First-principles data

Li3InAg2At6 [P31m]
functional: rev-vdW-DF2
theoretical band gap: 2.1 eV

NiAgSn [I4/mmm]
functional: DFT-r2SCAN
theoretical band gap: 0.0 eV

AuIn4 [Ccce]
functional: HISS
theoretical band gap: 0.0 eV

Ru2CuAl3 [P3m1]
functional: DFT-HSE06
theoretical band gap: 0.0 eV

RbPbSbBr6 [P312]
functional: DFT-HSE06
theoretical band gap: 3.4 eV

MgVO3 [Cmcm], -0.8% biaxial strain in the (100) plane
functional: DFT (LDA)
theoretical band gap: 0.6 eV

SiGe [P-6m2], at a pressure of 6 GPa
functional: DFT-HSE06
theoretical band gap: 0.9 eV
observed: Si0.5Ge0.5 (alloy, amorphous): optical gap 1.45 eV (film, hydrogenated a-Si,Ge:H, about 50 at.% Ge, glow discharge, Tauc plot)

Nb2Pt [I4/mcm]
functional: DFT-PBEsol
theoretical band gap: 0.0 eV
observed: Nb2Pt (P42/mnm): band gap 0 eV (a metal, no gap)

TaMoAu2 [Cmmm]
functional: DFT (LDA)
theoretical band gap: 0.0 eV

LuYBi2 [C2/m]
functional: DFT-r2SCAN
theoretical band gap: 0.0 eV

GeC [R-3m], -1.5% equibiaxial strain in (0001)
functional: DFT-HSE06
theoretical band gap: 1.0 eV

Cd4SSe2Te [P-4m2]
functional: DFT-HSE06
theoretical band gap: 1.4 eV

MgCdMo2N4 [P-3m1], using the MgZnMo2N4 cell parameters
functional: DFT-HSE06
theoretical band gap: 1.1 eV

rutile SnO2 [P42/mnm], +2% biaxial strain in the (100) plane
functional: LC-ωPBE
theoretical band gap: 8.2 eV
observed: unstrained SnO2 (P42/mnm): band gap 3.6 eV (300 K, optical)

LuTaSe4 [P2/c]
functional: DD-r2SCANH
theoretical band gap: 1.2 eV

Hf2CS [R-3m]
functional: DFT-HSE06
theoretical band gap: 0.0 eV

HgSnBi2 [I-42d]
functional: HISS+SOC
theoretical band gap: 0.0 eV

vacancy-ordered double perovskite Cs2TeBr6
functional: DFT-HSE06
theoretical band gap: 2.8 eV
observed: optical gap 2.68 eV (powder, UV-visible absorption)

Ta5Fe [P4/mmm], +2.4% biaxial strain in the (100) plane
functional: r2SCAN+SOC
theoretical band gap: 0.0 eV

YScSi [P4/nmm]
functional: DFT-HSE06
theoretical band gap: 0.0 eV

Na2RhO2F [P-3m1]
functional: DFT-HSE06
theoretical band gap: 3.5 eV

K2TaRuO6 [Fm-3m]
functional: PBEsol+DMFT
remark: not the ground state
theoretical band gap: 0.6 eV

BiPTe2IBr [Pm]
functional: B3PW91
theoretical band gap: 1.2 eV

TaNbBi2 [Pmm2], +2% biaxial strain in the (010) plane
functional: HISS
theoretical band gap: 0.0 eV

HfSn3Zr4P2 [Fmmm]
functional: DFT-HSE06
theoretical band gap: 0.0 eV

TaNbAl4 [F-43m]
functional: DFT-HSE06
theoretical band gap: 0.0 eV

Y2SiGeO7 [P21/m]
functional: DFT-r2SCAN
theoretical band gap: 5.1 eV

CuSi [Immm], at 5 GPa
functional: DFT-HSE06
theoretical band gap: 0.0 eV

B20 CoSi [P213], -1.5% uniaxial strain along [111]
functional: DFT-PBEsol
theoretical band gap: 0.0 eV

HfVP [P-62m]
functional: DFT (LDA)
theoretical band gap: 0.0 eV

MgCu2SnSe4 [I-4]
functional: r2SCAN50
theoretical band gap: 3.9 eV

PtRu [R-3m], using the PtCu cell parameters
functional: DFT-HSE06
theoretical band gap: 0.0 eV